{"formula": "AgAuClBr", "sg": "P3m1, No. 156", "xc": "PET-OMat-S (machine-learned potential)", "atomic volume [A^3/atom]": 29.4}
{"formula": "GeBi2Se2Te2", "sg": "I-4m2, No. 119", "case": "at a pressure of 2 GPa", "xc": "PET-OMat-S (machine-learned potential)", "atomic volume [A^3/atom]": 30.3}
{"formula": "InGaPSb", "sg": "Pmm2, No. 25", "xc": "DFT (LDA)", "atomic volume [A^3/atom]": 26.1}
{"formula": "PtNi3Ge4", "sg": "P4/mmm", "case": "at 15 GPa", "xc": "RPBE", "atomic volume [A^3/atom]": 13.1}
{"formula": "beta-cobalt", "xc": "DFT (PBE)", "atomic volume [A^3/atom]": 10.9, "experimental value": "volume 11.13 Å³/atom (291 K, diffraction)"}
{"formula": "Mg6S3SeTe2", "sg": "P3m1, No. 156", "xc": "DFT (PBEsol)", "atomic volume [A^3/atom]": 26.4}
{"formula": "AuCrS2", "sg": "P-3m1", "xc": "MACE-MPA-0 (machine-learned potential)", "atomic volume [A^3/atom]": 17.4, "experimental value": "AuCrS2 (R3m): volume 18.78 Å³/atom (diffraction)"}
{"formula": "Na2HI", "sg": "P4/mmm, No. 123", "case": "at a pressure of 1 GPa", "xc": "DFT (PBEsol)", "atomic volume [A^3/atom]": 23.6}